Calculated properties

Compound; Symmetry; System; Method; Remark; Result; measured
NbTi2VS8; P2/m; -; SevenNet-0 (machine-learned potential); -; "modulus of rigidity (Hill average) 35.50 GPa; Young's modulus (Voigt–Reuss–Hill average) 83.40 GPa; ν (Hill average) 0.175; aggregate compressional wave velocity V_P 5.018 km s⁻¹; polycrystalline shear wave velocity 3.150 km s⁻¹; Debye temperature Θ_D from the average sound velocity 385.7 K"; -
ordered Sn0.125Ge0.125Si0.75; P-42m; at 0.5 GPa; PBE; -; ΔV/V -0.652 %; -
silver niobate (AgNbO3); Cmcm; -1% uniaxial strain along [001]; PET-OMAD-S (machine-learned potential); -; mean atomic volume 12 Å³/atom; unstrained AgNbO3 (Pbcm): volume = 12.15 Å³/atom (292 K, diffraction)
Cs3NbAl2C3; P-62m; +6.75% shear strain between [1-100] and [11-20]; RPBE; doubtful: so small a gap may close between the k-points; theoretical energy band gap 0.0 eV; -
CdI2-type hafnium diselenide; -; -; SCAN; doubtful: it includes the strain energy of another functional's geometry; E_form -1.5 eV/atom; -
ordered CuCd0.5Zn0.5O2; P4/mmm; -; AM05; without LO-TO splitting; top zone-centre optical mode 582 cm^-1; -
ordered Mn3Sn0.5Ge0.5; P4/mmm; +1.5% uniaxial strain along [100], other dimensions held; PBE; not the ground state; magnetic moment 1.6 μB/atom; -
cesium aluminum molybdate (CsAlMo2O8); P-3m1; -; PBEsol; without LO-TO splitting; top zone-centre optical mode 996 cm^-1; -
TiTaSi4; F222; -; PET-OMAD-S (machine-learned potential); -; mean atomic volume 14 Å³/atom; -
WAl; P4/mmm; -; r2SCAN; -; "DOS near E_F (about ±0.2 eV) 0.504 states/eV per atom; average electron speed at the Fermi level 8.141 10⁵ m/s"; -
strontium lanthanum gallate (SrLaGaO4); I4mm; +0.5% biaxial strain in the (110) plane; WC; -; hole effective mass (harmonic mean over directions) 2.250 mₑ; -
ordered WSe1.25Te0.75; P3m1; -1.5% uniaxial strain along [1-100]; PBE+D3(BJ); -; "a-axis lattice constant 3.318 Å; lattice parameter c 26.34 Å; density 9.919 g cm⁻³; ⟨d_NN⟩ 2.588 Å; shortest Te–neighbor distance in the first coordination shell 2.691 Å; maximum distance from Te to its first-shell neighbors 2.709 Å"; -
Pb3ZrTi2O9; Pmm2; +2% biaxial strain in the (100) plane; PET-MAD-S 1.6 (machine-learned potential); -; mean atomic volume 14 Å³/atom; -
rocksalt tantalum carbide; Fm-3m; -0.75% uniaxial strain along [111]; PBEsol; -; "a-axis lattice constant 4.439 Å; density 14.65 g cm⁻³; ⟨d_NN⟩ 2.220 Å; shortest C–neighbor distance in the first coordination shell 2.220 Å; maximum distance from C to its first-shell neighbors 2.220 Å; average lateral strain 0.223 %"; "unstrained TaC (Fm-3m): a = 4.45 Å; unstrained TaC (rock-salt (B1), Fm-3m): density = 14.53 g/cm³ (X-ray diffraction)"
ordered PdGe0.5Si0.5; Pmn2_1; +1.5% biaxial strain in the (001) plane, other dimensions held; r2SCAN; -; "⟨d_NN⟩ 2.487 Å; shortest Ge–neighbor distance in the first coordination shell 2.530 Å; maximum distance from Ge to its first-shell neighbors 2.931 Å"; -
silver orthovanadate (Ag3VO4); C2/c; -1.5% biaxial strain in the (001) plane; PBEsol; -; "hole effective mass (harmonic mean over directions) 1.087 mₑ; E_strain 1.086 meV/atom; direction-averaged in-plane stress σ_ip (positive for tension) -0.845 GPa"; -
Zr3C2; P63/mmc; -; PET-MAD-S 1.6 (machine-learned potential); -; mean atomic volume 16 Å³/atom; -
AuCdSb; F-43m; +1.2% uniaxial strain along [001]; PET-OMat-S (machine-learned potential); -; "E_strain 0.146 meV/atom; uniaxial tensile stress (negative in compression) 0.143 GPa"; -
Ge2Sn; P3m1; -; revPBE; -; theoretical energy band gap 0.0 eV; -
monoclinic zirconia; P2_1/c; -4.5% biaxial strain in the (001) plane; vdW-DF-cx; -; hole effective mass (harmonic mean over directions) 1.010 mₑ; -
Sn2AsBr; Amm2; at 1.5 GPa; LDA; doubtful; DOS near E_F (about ±0.2 eV) 0.206 states/eV per atom; -
H4MnO2BrCl; Cm; +1.5% uniaxial strain along [010], other dimensions held; r2SCAN; doubtful; hole effective mass (harmonic mean over directions) 1.835 mₑ; -
EuCu8Si4; I4/m; -; PBE+U; -; mean atomic volume 15 Å³/atom; -
Mo4SeTe7; Pm; -2.4% biaxial strain in the (001) plane, other dimensions held; rev-vdW-DF2; -; "E_strain 15.62 meV/atom; direction-averaged in-plane stress σ_ip (positive for tension) -4.325 GPa"; -